{"compound": "LiIO3", "space_group": "P63", "system": "on the r2SCAN structure", "method": "r²SCAN with independent particles and r²SCAN's gap, at long wavelengths", "refractive index": 2.00, "birefringence": 0.235, "experimental value": "refractive index 1.883 (hexagonal, at 633 nm), size of the birefringence 0.15 (α, single crystal, approximate, no - ne)"}
{"compound": "Ag3CuS2", "space_group": "I41/amd", "system": "on the r2SCAN structure", "method": "evGW0", "calculated electronic band gap [eV]": 1.00, "experimental value": "optical gap 1.05 eV (jalpaite, I41/amd, optical reflectance)"}
{"compound": "EuPd2Si2", "space_group": "I4/mmm", "method": "vdW-DF2", "lattice parameter a [Å]": 4.437, "unit-cell parameter c [Å]": 10.005, "experimental value": "a = 4.24, c = 9.863 Å (300 K, powder X-ray diffraction)"}
{"compound": "orthorhombic LaScO3", "system": "using the r²SCAN-relaxed structure", "method": "G₀W₀@r²SCAN, plus r²SCAN's shift by spin-orbit coupling", "calculated electronic band gap [eV]": 6.97, "experimental value": "band gap 6.0 eV (onset of optical conductivity)"}
{"compound": "diamond cubic Si", "space_group": "Fd-3m", "method": "revPBE+D3", "remark": "D3 may have made this false", "lattice parameter a [Å]": 5.394, "experimental value": "a = 5.43 Å (298 K)"}
{"compound": "CaAlSiN3", "space_group": "Cc", "method": "PBE0", "calculated minimum direct band gap [eV]": 5.51, "experimental value": "CaAlSiN3 (alloy, Cmc21): band gap 5.0 eV"}
{"compound": "Ag6Mo10O33", "space_group": "P-1", "method": "HSEsol", "remark": "it relaxed far from the starting structure", "static dielectric constant ε0": 13.3, "experimental value": "static permittivity 14 (ceramic, microwave, sintered at 500 C)"}
{"compound": "thortveitite-type Mn2P2O7", "method": "r²SCAN+D4", "lattice parameter a [Å]": 6.619, "b-axis lattice constant [Å]": 8.539, "unit-cell parameter c [Å]": 4.531, "beta [degrees]": 102.69, "experimental value": "a = 6.62, b = 8.578, c = 4.538 Å (powder, 296 K, X-ray diffraction, on the paper's own axes)"}
{"compound": "rock-salt AgBr", "space_group": "Fm-3m", "method": "r²SCAN0", "lattice parameter a [Å]": 5.799, "experimental value": "a = 5.774 Å (fcc)"}
{"compound": "body-centered cubic Li", "method": "revPBE", "lattice parameter a [Å]": 3.484, "experimental value": "a = 3.5 Å (bcc, 298 K)"}
{"compound": "Mn3Ta2O8", "space_group": "I41/a", "system": "r2SCAN+U relaxed structure", "method": "r²SCANh", "calculated minimum direct band gap [eV]": 3.46}
{"compound": "B2 MgAg", "method": "revPBE+D3", "heat of formation [eV atom⁻¹]": -0.28, "experimental value": "formation enthalpy -36.9 kJ/mol, or -0.1912 eV/atom (273 K, tin solution calorimetry)"}